DFT results

[GGA-PBEsol] C2Hf5N4Ti [P-3m1, No. 164], neutral Hf vacancy (site 1 of 3), 36 atoms/cell: density of states within about 0.4 eV of the Fermi level = 0.218 states/eV per atom
[r²SCAN] C6Cr23 [Fm-3m, No. 225], vanadium replacing Cr (12-fold site), sublattice concentration 1/23: density of states within about 0.4 eV of the Fermi level = 0.785 states/eV per atom
[HISS] tantalum ditelluride, sheet: calculated gap between filled and empty levels = 0.000 eV
[HSE] SrLa2S2F4 [I4/mmm], Bi substituting for S, 1 in 8: substitution energy = 5.0 eV
[HSE] AlIrMgZr(110) [F-43m, No. 216], 4.5 Å thick: ionization potential = 4.0 eV
[HISS] BaIn6Pt4(100) [I-42m, No. 121], 10.6 Å thick: calculated band gap = 0.0 eV
[PET-OMat-S (machine-learned potential)] Ag6Al6La2Y [Fmmm, No. 69]: bulk modulus = 76 GPa
[MVS] InAl4As3Sb2 [C2], (100) surface, 9.4 Å film: ionization potential = 5.5 eV
[PBE0] alpha-PbO2 [Pbcn], Gd substituting for Pb, 1 in 8: calculated widest gap near the Fermi level = 1.060 eV, calculated gap between filled and empty levels = 1.060 eV, net spin moment of the cell = 6 μB, largest spin moment on one atom = 6.897 μB [measured: undoped PbO2 (β, P42/mnm): optical gap = 1.7 eV]
[GGA-PBEsol] Ag2CdGeSe2Te2 [Fmm2, No. 42]: volume = 28 Å³/atom
[PBEsol+DMFT] Mo3NbS4Se4 [P-6m2, No. 187]: largest lasting moment of a d shell in the paramagnet = 0.225 μB, largest instantaneous moment of a d shell = 1.747 μB
[GGA-PBEsol] Ta5W(010) [Cmmm, No. 65], 13.8 Å thick: surface energy = 2.7 J/m2
[HSE03] NiRh4 [I4/mmm, No. 139]: density of states within about 0.4 eV of the Fermi level = 1.019 states/eV per atom
[optB86b-vdW] AlGeMn4 [Pmc21, No. 26], neutral antisite Mn on the Al sublattice, 24 atoms/cell: density of states within about 0.4 eV of the Fermi level = 1.168 states/eV per atom, spin polarisation near the Fermi level = -3.84 %, net spin moment of the cell = 41.73 μB, largest spin moment on one atom = 2.621 μB
[r²SCAN] orthorhombic perovskite strontium stannate [Pnma, No. 62], Fe replacing Sn, sublattice concentration 1/8: net spin moment of the cell = 4 μB, largest spin moment on one atom = 3.321 μB
[r²SCAN] LaMn2BSi2 [P4/mmm], Ga substituting for Si, 1 in 8: substitution energy = 0.1 eV
[HSE] tin(II) telluride [P-3m1, No. 164], neutral F interstitial defect, 36 atoms/cell: density of states within about 0.4 eV of the Fermi level = 0.140 states/eV per atom
[SOGGA] NpOSe [P4/nmm, No. 129], S replacing Se, sublattice concentration 1/8 (remark: doubtful: it includes the strain energy of another functional's geometry): substitution energy = -0.2 eV
[N12] SSe9Sn3Ti2 [P1, No. 1], Br replacing Se (site 6 of 9), sublattice concentration 1/18 (remark: doubtful: it includes the strain energy of another functional's geometry): substitution energy = -0.9 eV
[r²SCAN] AsCu2PSi2Zr2 [P4mm, No. 99]: density of states within about 0.4 eV of the Fermi level = 0.181 states/eV per atom
[MACE-MPA-0 (machine-learned potential)] PdSn5 [Fmmm, No. 69], Bi replacing Sn (site 1 of 3), sublattice concentration 1/20: substitution energy = 0.0 eV
[GGA-PBEsol] lithium hexafluorostannate(001) [P42/mnm, No. 136], 9.2 Å thick: surface energy = 0.2 J/m2
[r²SCAN] Y3MnAl3Si2 [P-62m], (10-10) surface, 11.8 Å film (remark: not the ground state): magnetic moment = 0.3 μB/atom
[HSE] LaOSe2Te [P4/nmm, No. 129] (remark: doubtful: it includes the strain energy of another functional's geometry): formation energy = -1.7 eV/atom
[DD-PBE0] wurtzite indium(III) phosphide [P63mc, No. 186]: calculated widest gap near the Fermi level = 1.228 eV, calculated gap between filled and empty levels = 1.228 eV [measured: InP (P63mc): band gap = 1.42 eV (nanostructure, 300 K, photoluminescence)]
[r²SCAN] HfP3Y2 [C2/m, No. 12]: density of states within about 0.4 eV of the Fermi level = 0.244 states/eV per atom
[SOGGA] NaTcCl6 [R-3m]: density of states within about 0.4 eV of the Fermi level = 0.999 states/eV per atom
[OFR2] ZrCo2Zn [P4/mmm]: density of states within about 0.4 eV of the Fermi level = 0.335 states/eV per atom
[PET-MAD-S 1.6 (machine-learned potential)] Al4LaPd2Si [P4/nmm, No. 129], neutral Si vacancy, vs. pure elements, 32 atoms/cell: formation energy = 2.0 eV
[r2SCAN+SOC] Ta2Ti(110) [I4/mmm, No. 139], 9.3 Å thick: density of states within about 0.2 eV of the Fermi level = 1.411 states/eV per atom
[HSE] MgN4Zr3 [I4/mmm, No. 139], As replacing N (next to 2 Mg and 4 Zr), sublattice concentration 1/20: density of states within about 0.4 eV of the Fermi level = 0.180 states/eV per atom
[HSE] MgNb2S4 [Pnnm], (100) surface, 14.3 Å film (remark: doubtful: the run may have ended in a false, metastable or unconverged electronic or spin state): calculated band gap = 0.2 eV